Simulation summary

r2SCAN+rVV10 shifted to the HSE06 gap run on Rb2MgIBr3 [Immm] finished: refractive index at long wavelengths = 1.74, electronic permittivity = 3.02, refractive index at 589 nm = 1.77, birefringence at long wavelengths = 0.027, birefringence at 589 nm = 0.032, Abbe number = 31
r2SCAN+rVV10 shifted to the HSE06 gap run on rubidium lithium strontium bromide Rb2LiSrBr5 [Cmc2_1] finished: refractive index at long wavelengths = 1.69, electronic permittivity = 2.86, refractive index at 589 nm = 1.72, birefringence at long wavelengths = 0.014, birefringence at 589 nm = 0.014, Abbe number = 38
r2SCAN+rVV10 shifted to the HSE06 gap run on sodium scandium telluride NaScTe4 [P4/nbm] finished: refractive index at long wavelengths = 3.49, electronic permittivity = 12.2, refractive index at 589 nm = 4.61, birefringence at long wavelengths = 1.195, birefringence at 589 nm = 2.454, onset of direct absorption at 1 per μm = 1.60 eV
r2SCAN+rVV10 shifted to the HSE06 gap run on C14H11N3O2 [P-1] finished: refractive index at long wavelengths = 1.81, electronic permittivity = 3.28, refractive index at 589 nm = 1.87, birefringence at long wavelengths = 0.335, birefringence at 589 nm = 0.374, Abbe number = 16
r2SCAN+rVV10 shifted to the HSE06 gap run on indium antimonide (InSb) [P4_2/mnm] finished: refractive index at long wavelengths = 3.60, electronic permittivity = 12.9, refractive index at 589 nm = 4.22, birefringence at long wavelengths = 0.107, birefringence at 589 nm = 0.058, onset of direct absorption at 1 per μm = 0.54 eV; vs measured: InSb (F-43m): refractive index = 3.95 (at 10060 nm), electronic permittivity = 15.75
r2SCAN shifted to the HSE06 gap run on tetragonal Rb2KInF6 finished: refractive index at long wavelengths = 1.43, electronic permittivity = 2.04, refractive index at 589 nm = 1.43, birefringence at long wavelengths = 0.003, birefringence at 589 nm = 0.003, Abbe number = 93
r2SCAN shifted to the HSE06 gap run on cesium rubidium neptunium oxide CsRb2NpO5 [Immm] finished: refractive index at long wavelengths = 1.85, electronic permittivity = 3.43, refractive index at 589 nm = 1.91, birefringence at long wavelengths = 0.031, birefringence at 589 nm = 0.015, Abbe number = 21
r2SCAN+rVV10 shifted to the HSE06 gap run on Cs2PuBr2Cl4 [I4/mmm] finished: refractive index at long wavelengths = 1.77, electronic permittivity = 3.12, refractive index at 589 nm = 1.80, birefringence at long wavelengths = 0.040, birefringence at 589 nm = 0.050, Abbe number = 28
r2SCAN+rVV10 shifted to the HSE06 gap run on barium gallium tin sulfide BaGa2SnS6 [C2/c] finished: refractive index at long wavelengths = 2.53, electronic permittivity = 6.42, refractive index at 589 nm = 2.74, birefringence at long wavelengths = 0.063, birefringence at 589 nm = 0.139, onset of direct absorption at 1 per μm = 1.36 eV
r2SCAN+U+rVV10 shifted to the HSE06 gap run on manganese(II) chloride (MnCl2) [P-3m1] finished: refractive index at long wavelengths = 1.82, electronic permittivity = 3.31, refractive index at 589 nm = 1.85, birefringence at long wavelengths = 0.047, birefringence at 589 nm = 0.051, Abbe number = 41; vs measured: MnCl2 (phase not stated): refractive index = 1.708 (in the basal plane, white light)
r2SCAN+U shifted to the HSE06 gap run on sodium nickel tin fluoride Na2NiSnF8 [Cmmm] finished: refractive index at long wavelengths = 1.43, electronic permittivity = 2.03, refractive index at 589 nm = 1.44, birefringence at long wavelengths = 0.035, birefringence at 589 nm = 0.037, Abbe number = 71
r2SCAN shifted to the HSE06 gap run on calcium magnesium iron hydride CaMg2FeH8 [P-3m1] finished: refractive index at long wavelengths = 1.98, electronic permittivity = 3.92, refractive index at 589 nm = 2.03, birefringence at long wavelengths = 0.022, birefringence at 589 nm = 0.022, Abbe number = 30
r2SCAN shifted to the HSE06 gap run on NbIrCuGa intermetallic [F-43m] finished: refractive index at long wavelengths = 4.87, electronic permittivity = 23.7, refractive index at 589 nm = 6.26, onset of direct absorption at 1 per μm = 1.60 eV, calculated onset above band gap = 0.82 eV, onset of direct absorption at 10 per μm = 1.63 eV
r2SCAN+rVV10 shifted to the HSE06 gap run on Cs2NpSnS4 [P2/m] finished: refractive index at long wavelengths = 2.55, electronic permittivity = 6.48, refractive index at 589 nm = 2.61, birefringence at long wavelengths = 0.411, birefringence at 589 nm = 0.300, onset of direct absorption at 1 per μm = 1.36 eV
r2SCAN+rVV10 shifted to the HSE06 gap run on Rb3Ce2YSe6 [C2/m] finished: refractive index at long wavelengths = 2.06, electronic permittivity = 4.22, refractive index at 589 nm = 2.12, birefringence at long wavelengths = 0.088, birefringence at 589 nm = 0.103, Abbe number = 24
r2SCAN+rVV10 shifted to the HSE06 gap run on C20H17N3 [P2_1] finished: refractive index at long wavelengths = 1.98, electronic permittivity = 3.93, refractive index at 589 nm = 2.33, birefringence at long wavelengths = 0.583, birefringence at 589 nm = 1.273, onset of direct absorption at 1 per μm = 2.28 eV